First-principles data

DFT (r2SCAN) run on UAl3 [Pm-3m] (remark: not the ground state) finished: volume = 20 Å^3/atom; vs observed: volume 19.23 Å³/atom (diffraction)
r2SCAN+SOC run on Mg3Y3Pd2Au [P-62m] finished: volume = 22 Å^3/atom
hybrid DFT (HSE06) run on lithium hydroxide [Ama2, #40] finished: volume = 8 Å^3/atom; vs observed: LiOH (P4/nmm): volume 9.08 Å³/atom (diffraction)
DFT (PBEsol) run on LaCo2Pt2Si [Cmmm] finished: volume = 16 Å^3/atom